crystal & symmetry & system & functional & remark & calculated energy gap [eV] & expt. \\
\hline
IrAlF6 & R-3 & - & r²SCAN & - & 2.9 & - \\
trigonal TiTa6Nb2 & P-3m1, #164 & - & HSEsol & - & 0.0 & - \\
orthorhombic NbPtGe & Pnma, #62 & (001) surface, 15.0 Å thick & HSE06 & - & 0.0 & bulk NbPtGe (Pnma): band gap = 0 eV (metallic, no gap) \\
tetragonal AuHf & P4/nmm, #129 & (001) surface, 18.8 Å thick & rMS-RPBEl & - & 0.0 & - \\
In3Al2As4Sb & Imm2 & (100) surface, 8.5 Å film & HSE06 & - & 1.5 & - \\
ZrTiO4 & P21 & (001) surface, 5.1 Å film & HSE06 & - & 4.2 & bulk ZrTiO4 (alloy, Pbcn): band gap = 3.65 eV (diffuse reflectance at room temperature) \\
Ru2NiCu5 & P3m1 & - & HSE06 & - & 0.0 & - \\
orthorhombic Ta2Nb2Ir5 & Immm, #71 & - & PBEsol+DMFT & - & 0.0 & - \\
KZnP & P63/mmc & - & r²SCAN & - & 1.3 & - \\
rhombohedral InAl3P2Sb2 & R3m, #160 & (11-20) surface, 6.3 Å thick & HSE06 & - & 0.8 & - \\
orthorhombic BaSrCu6O8 & Immm, #71 & - & PBEsol & - & 0.0 & - \\
PtB & I4/mmm & (100) surface, 9.5 Å film & HSE06 & - & 0.0 & - \\
tetragonal TiCoAgAl & P4mm, #99 & (110) surface, 16.1 Å thick & HSE06 & - & 0.0 & - \\
hexagonal Hf2Co3Al & P6_3/mmc, #194 & (10-10) surface, 4.3 Å thick & HSE06 & - & 0.0 & - \\
CrPd3Au & C2/c & (001) surface, 9.0 Å film & HSE06 & not the ground state & 0.0 & - \\
cubic Y2CoZn & Fm-3m, #225 & (110) surface, 9.6 Å thick & PBEsol & - & 0.0 & - \\
ThSb & - & (110) film, about 11 Å thick, with Gd for the outermost Th & HSE06 & - & 0.0 & - \\
tetragonal ScRhAu2 & I4/mmm, #139 & (100) surface, 3.9 Å thick & HSE12 & - & 0.0 & - \\
monoclinic Mg6InGa5 & C2/m, #12 & - & HSE06 & - & 0.0 & - \\
monoclinic CuSb & P2_1/m, #11 & - & r²SCAN & - & 0.0 & - \\
monoclinic ZrTeS4 & P2/m, #10 & two-dimensional crystal, 4 monolayers & HSE06+D3 & - & 1.6 & - \\
orthorhombic Ga2BN3 & Amm2, #38 & - & HSE06 & - & 3.7 & - \\
monoclinic V3Rh7 & C2/m, #12 & (110) surface, 14.5 Å thick & HSEsol & - & 0.0 & - \\
PoSe3 & Im-3m & (001) surface, 8.8 Å film & r²SCAN & - & 0.0 & - \\
HfZr2S6 & P-31m & - & HSE12 & - & 2.0 & - \\
HfTa2Al2 & - & (100) surface slab, around 11 Å in thickness, indices relative to the ordered structure's axes, outermost Al exchanged for Ga & r²SCAN & - & 0.0 & - \\
orthorhombic Gd2YZn6Al6 & Fmmm, #69 & - & PBEsol & - & 0.0 & - \\
tetragonal WTi3C4 & I4/mmm, #139 & (100) surface, 4.3 Å thick & HSE06 & - & 0.0 & - \\
monoclinic MnFeSe2F2 & Pm, #6 & - & LDA & - & 0.0 & - \\
hexagonal Ca3Sn & P6_3/mmc, #194 & (0001) surface, 5.6 Å thick & optB88-vdW & - & 0.0 & - \\
orthorhombic LaPTe & Pnma, #62 & (010) surface, 4.0 Å thick & HSEsol & - & 1.2 & - \\
hexagonal La2AgSi3 & P-6m2, #187 & - & LDA & - & 0.0 & - \\